Calculations on U2CeBa3O9 (space group P3m1, #156) with r2SCAN+U shifted to the HSE06 gap yield a no(589 nm) of 2.15 and a real part of the refractive index for E ∥ c at 589 nm of 2.09. With r2SCAN+rVV10 shifted to the HSE06 gap, we obtain for CdK2Cs2Sb2 (space group R-3m, #166) a no(589 nm) of 2.65 and a real part of the refractive index for E ∥ c at 589 nm of 4.09. With r2SCAN+U shifted to the HSE06 gap, we obtain for Fe2OBr2 (space group Fddd, #70) a refractive index na at 589 nm of 2.20, an index of refraction for b-polarized light (589 nm) of 2.21 and a real part of the refractive index for E ∥ c at 589 nm of 2.18. With r2SCAN+rVV10 shifted to the HSE06 gap, we obtain for C8H5BrN2S (space group P-1, #2) a principal refractive index at 589 nm (17° from b) of 1.61, a refractive index n at 39° from [100] (λ = 589 nm) of 2.07 and a RI at 589 nm (30° from the c axis) of 2.49. With r2SCAN shifted to the HSE06 gap + spin-orbit coupling, we obtain for PbN2Br2 (space group C2/m, #12) a refractive index at 589 nm for light polarized nearly perpendicular to the ab plane of 1.99, an index of refraction for b-polarized light (589 nm) of 2.10 and a refractive index n at 7° from [100] (λ = 589 nm) of 2.14. With r2SCAN shifted to the HSE06 gap, we obtain for Li5BrO6 (space group C2/m, #12) a refractive index n at 5° from [100] (λ = 589 nm) of 1.87, an index of refraction for b-polarized light (589 nm) of 1.88 and a refractive index at 589 nm for light polarized nearly perpendicular to the ab plane of 1.89. Calculations on La4CoO8 (space group Cmmm) with r2SCAN+U shifted to the HSE06 gap yield a refractive index na at 589 nm of 2.34, an index of refraction for b-polarized light (589 nm) of 2.44 and a real part of the refractive index for E ∥ c at 589 nm of 2.33. Calculations on Ag4HgGe2S7 (space group Cc) with r2SCAN shifted to the HSE06 gap yield a RI at 589 nm (41° from the c axis) of 2.83, an index of refraction for b-polarized light (589 nm) of 2.84 and a refractive index n at 44° from [100] (λ = 589 nm) of 2.97. Calculations on Cs2RuO2F4 (space group C2/m) with r2SCAN shifted to the HSE06 gap yield a RI at 589 nm (39° from the c axis) of 1.63, an index of refraction for b-polarized light (589 nm) of 1.65 and a refractive index n at 40° from [100] (λ = 589 nm) of 2.23. Calculations on AlPNCl5 (space group P-1, #2) with r2SCAN+rVV10 shifted to the HSE06 gap yield a refractive index n at 53° from [100] (λ = 589 nm) of 1.66, a principal refractive index at 589 nm (18° from b) of 1.69 and a refractive index n at 44° from [100] (λ = 589 nm) of 1.71. Calculations on Fr2Rb2OAt2 (space group I4/mmm) with r2SCAN+rVV10 shifted to the HSE06 gap yield a no(589 nm) of 1.84 and a real part of the refractive index for E ∥ c at 589 nm of 2.02. Calculations on MoTl2CsCl8 (space group P2/m, #10) with r2SCAN+U+rVV10 shifted to the HSE06 gap yield an index of refraction for b-polarized light (589 nm) of 1.54, a refractive index at 589 nm for light polarized nearly perpendicular to the ab plane of 1.60 and a refractive index n at 5° from [100] (λ = 589 nm) of 2.30. With r2SCAN shifted to the HSE06 gap, we obtain for CaPbC2O6 (space group R-3, #148) a no(589 nm) of 1.87 and a real part of the refractive index for E ∥ c at 589 nm of 1.68. Calculations on SnLa3Na3S8 (space group R-3m, #166) with r2SCAN+rVV10 shifted to the HSE06 gap yield a no(589 nm) of 2.52 and a real part of the refractive index for E ∥ c at 589 nm of 2.30. With r2SCAN+rVV10 shifted to the HSE06 gap, we obtain for TaRb5S4F2 (space group Amm2, #38) a refractive index na at 589 nm of 1.86, an index of refraction for b-polarized light (589 nm) of 1.85 and a real part of the refractive index for E ∥ c at 589 nm of 1.86. Calculations on PtH2Br4 (space group P-1, #2) with r2SCAN+rVV10 shifted to the HSE06 gap yield a refractive index n at 5° from [100] (λ = 589 nm) of 2.02, a refractive index at 589 nm for light polarized nearly perpendicular to the ab plane of 2.13 and a principal refractive index at 589 nm (6° from b) of 2.35. With r2SCAN shifted to the HSE06 gap, we obtain for Eu2SiO4 (space group Pnma) a refractive index na at 589 nm of 2.07, an index of refraction for b-polarized light (589 nm) of 2.04 and a real part of the refractive index for E ∥ c at 589 nm of 2.04. Measurements on Eu2SiO4 (P21/c) find a refractive index of 1.915 (at 589 nm, greatest principal value, 295 K, interference microscopy on immersed wedges). Measurements on Eu2SiO4 (phase not stated) find a refractive index of 1.86 (at 589 nm, greatest principal value). Calculations on Nb4RbBr11 (space group Pmma, #51) with r2SCAN+rVV10 shifted to the HSE06 gap yield a refractive index na at 589 nm of 2.27, an index of refraction for b-polarized light (589 nm) of 2.80 and a real part of the refractive index for E ∥ c at 589 nm of 2.26. Calculations on Ga3Os (space group P42/mnm, #136) with r2SCAN shifted to the HSE06 gap yield a no(589 nm) of 4.25 and a real part of the refractive index for E ∥ c at 589 nm of 4.81. Calculations on SbSCl9 (space group C2/m) with r2SCAN+rVV10 shifted to the HSE06 gap yield an index of refraction for 589 nm light polarized perpendicular to the bc-plane of 1.86, an index of refraction for b-polarized light (589 nm) of 2.01 and a real part of the refractive index for E ∥ c at 589 nm of 2.01. Calculations on C13H21Cl2Ir (space group P-1, #2) with r2SCAN+rVV10 shifted to the HSE06 gap yield a refractive index n at 40° from [100] (λ = 589 nm) of 1.76, a principal refractive index at 589 nm (44° from b) of 1.78 and a principal refractive index at 589 nm (46° from b) of 1.88. Calculations on PtCuLa2O6 (space group C2/m, #12) with r2SCAN shifted to the HSE06 gap yield a n(589 nm) nearly ⊥ bc of 2.43, an index of refraction for b-polarized light (589 nm) of 2.54 and a RI at 589 nm (9° from the c axis) of 2.68. With r2SCAN+rVV10 shifted to the HSE06 gap, we obtain for SrN2Br2 (space group C2/m, #12) a RI at 589 nm (35° from the c axis) of 1.57, an index of refraction for b-polarized light (589 nm) of 1.60 and a refractive index n at 26° from [100] (λ = 589 nm) of 1.64. Calculations on NiNa2S2 (space group Cmc21, #36) with r2SCAN shifted to the HSE06 gap yield a refractive index na at 589 nm of 2.74, an index of refraction for b-polarized light (589 nm) of 2.16 and a real part of the refractive index for E ∥ c at 589 nm of 2.31.